Crystal & Space group & System & Functional & Result & experimental value \\
\hline
ScCoSi & Pnma, no. 62 & temperature: 300 & self-consistent phonons (a learned potential corrected by r2SCAN, on DFT's structure as the potential relaxed it when warm) & SCPH lowest static phonon frequency of the superlattice at 300 K with an interatomic potential corrected to the r2SCAN level 90 cm^-1; static frequency of the softest cell-doubling mode at 300 K (SCPH, r2SCAN-corrected potential) 90 cm^-1; static SCPH frequency of the lowest zone-center optical mode at 300 K using an r2SCAN-corrected MLIP 147 cm^-1; SCPH anharmonicity parameter σ at T = 300 K with quantum nuclear motion, using an interatomic potential corrected to the r2SCAN level 0.17; V(300 K) from SCPH with an ML potential corrected to r²SCAN 14.54 Å³/atom; vibrational contribution to the free energy at 300 K by SCPH with an interatomic potential corrected to the r2SCAN level 15.4 meV/atom & - \\
Nb$_{5}$N$_{4}$ & I4/m, no. 87 & temperature: 300 & self-consistent phonons (a learned potential corrected by r2SCAN, on DFT's structure as the potential relaxed it when warm) & SCPH lowest static phonon frequency of the superlattice at 300 K with an interatomic potential corrected to the r2SCAN level 72 cm^-1; static frequency of the softest cell-doubling mode at 300 K (SCPH, r2SCAN-corrected potential) 92 cm^-1; static SCPH frequency of the lowest zone-center optical mode at 300 K using an r2SCAN-corrected MLIP 72 cm^-1; SCPH anharmonicity parameter σ at T = 300 K with quantum nuclear motion, using an interatomic potential corrected to the r2SCAN level 0.20; V(300 K) from SCPH with an ML potential corrected to r²SCAN 11.71 Å³/atom; vibrational contribution to the free energy at 300 K by SCPH with an interatomic potential corrected to the r2SCAN level 28.0 meV/atom & - \\
Y5Ti3N8 & R-3m & temperature: 300 & self-consistent phonons (a learned potential corrected by r2SCAN, on DFT's structure as the potential relaxed it when warm) & SCPH lowest static phonon frequency of the superlattice at 300 K with an interatomic potential corrected to the r2SCAN level 58 cm^-1; static frequency of the softest cell-doubling mode at 300 K (SCPH, r2SCAN-corrected potential) 58 cm^-1; static SCPH frequency of the lowest zone-center optical mode at 300 K using an r2SCAN-corrected MLIP 90 cm^-1; SCPH anharmonicity parameter σ at T = 300 K with quantum nuclear motion, using an interatomic potential corrected to the r2SCAN level 0.22; V(300 K) from SCPH with an ML potential corrected to r²SCAN 12.61 Å³/atom; vibrational contribution to the free energy at 300 K by SCPH with an interatomic potential corrected to the r2SCAN level 33.6 meV/atom & - \\
KNO$_{2}$ & Cm, no. 8 & temperature: 300 & self-consistent phonons (a learned potential corrected by r2SCAN, on DFT's structure as the potential relaxed it when warm) & SCPH lowest static phonon frequency of the superlattice at 300 K with an interatomic potential corrected to the r2SCAN level 24 cm^-1; static frequency of the softest cell-doubling mode at 300 K (SCPH, r2SCAN-corrected potential) 36 cm^-1; static SCPH frequency of the lowest zone-center optical mode at 300 K using an r2SCAN-corrected MLIP 84 cm^-1; static ω of the lowest optical phonon at Γ (if polar, T = 300 K, SCPH, r²SCAN-corrected ML potential) 84 cm^-1; SCPH anharmonicity parameter σ at T = 300 K with quantum nuclear motion, using an interatomic potential corrected to the r2SCAN level 0.42; V(300 K) from SCPH with an ML potential corrected to r²SCAN 18.77 Å³/atom & volume 18.41 Å³/atom (diffraction) \\
ZrCu$_{2}$Si$_{2}$ & I4/mmm, no. 139 & temperature: 300 & self-consistent phonons (a learned potential corrected by r2SCAN, on DFT's structure as the potential relaxed it when warm) & SCPH lowest static phonon frequency of the superlattice at 300 K with an interatomic potential corrected to the r2SCAN level 57 cm^-1; static frequency of the softest cell-doubling mode at 300 K (SCPH, r2SCAN-corrected potential) 97 cm^-1; static SCPH frequency of the lowest zone-center optical mode at 300 K using an r2SCAN-corrected MLIP 148 cm^-1; SCPH anharmonicity parameter σ at T = 300 K with quantum nuclear motion, using an interatomic potential corrected to the r2SCAN level 0.19; V(300 K) from SCPH with an ML potential corrected to r²SCAN 14.42 Å³/atom; vibrational contribution to the free energy at 300 K by SCPH with an interatomic potential corrected to the r2SCAN level 4.6 meV/atom & - \\
Rb$_{2}$PO$_{3}$ & C2/m, no. 12 & temperature: 300 & self-consistent phonons (a learned potential corrected by r2SCAN+rVV10, on DFT's structure as the potential relaxed it when warm) & SCPH lowest static phonon frequency of the superlattice at 300 K with an interatomic potential corrected to the r2SCAN level 26 cm^-1; static frequency of the softest cell-doubling mode at 300 K (SCPH, r2SCAN-corrected potential) 35 cm^-1; static SCPH frequency of the lowest zone-center optical mode at 300 K using an r2SCAN-corrected MLIP 46 cm^-1; SCPH anharmonicity parameter σ at T = 300 K with quantum nuclear motion, using an interatomic potential corrected to the r2SCAN level 0.22; V(300 K) from SCPH with an ML potential corrected to r²SCAN 19.99 Å³/atom; vibrational contribution to the free energy at 300 K by SCPH with an interatomic potential corrected to the r2SCAN level 19.2 meV/atom & - \\
Ti$_{4}$Rh$_{7}$Si$_{6}$ & Im$\bar{3}$m, no. 229 & temperature: 300 & self-consistent phonons (a learned potential corrected by r2SCAN, on DFT's structure as the potential relaxed it when warm) & SCPH lowest static phonon frequency of the superlattice at 300 K with an interatomic potential corrected to the r2SCAN level 49 cm^-1; static frequency of the softest cell-doubling mode at 300 K (SCPH, r2SCAN-corrected potential) 49 cm^-1; static SCPH frequency of the lowest zone-center optical mode at 300 K using an r2SCAN-corrected MLIP 58 cm^-1; SCPH anharmonicity parameter σ at T = 300 K with quantum nuclear motion, using an interatomic potential corrected to the r2SCAN level 0.19; V(300 K) from SCPH with an ML potential corrected to r²SCAN 14.26 Å³/atom; vibrational contribution to the free energy at 300 K by SCPH with an interatomic potential corrected to the r2SCAN level 4.6 meV/atom & - \\
Nb$_{3}$Mo & Fm$\bar{3}$m, no. 225 & temperature: 300 & self-consistent phonons (a learned potential corrected by r2SCAN, on DFT's structure as the potential relaxed it when warm) & SCPH lowest static phonon frequency of the superlattice at 300 K with an interatomic potential corrected to the r2SCAN level 34 cm^-1; static frequency of the softest cell-doubling mode at 300 K (SCPH, r2SCAN-corrected potential) 114 cm^-1; static SCPH frequency of the lowest zone-center optical mode at 300 K using an r2SCAN-corrected MLIP 186 cm^-1; SCPH anharmonicity parameter σ at T = 300 K with quantum nuclear motion, using an interatomic potential corrected to the r2SCAN level 0.12; V(300 K) from SCPH with an ML potential corrected to r²SCAN 17.39 Å³/atom; vibrational contribution to the free energy at 300 K by SCPH with an interatomic potential corrected to the r2SCAN level -18.3 meV/atom & - \\
Sc$_{5}$Sb$_{4}$S & I4/mmm, no. 139 & temperature: 300 & self-consistent phonons (a learned potential corrected by r2SCAN, on DFT's structure as the potential relaxed it when warm) & SCPH lowest static phonon frequency of the superlattice at 300 K with an interatomic potential corrected to the r2SCAN level 14 cm^-1; static frequency of the softest cell-doubling mode at 300 K (SCPH, r2SCAN-corrected potential) 27 cm^-1; static SCPH frequency of the lowest zone-center optical mode at 300 K using an r2SCAN-corrected MLIP 47 cm^-1; SCPH anharmonicity parameter σ at T = 300 K with quantum nuclear motion, using an interatomic potential corrected to the r2SCAN level 0.24; V(300 K) from SCPH with an ML potential corrected to r²SCAN 24.30 Å³/atom; vibrational contribution to the free energy at 300 K by SCPH with an interatomic potential corrected to the r2SCAN level -28.0 meV/atom & - \\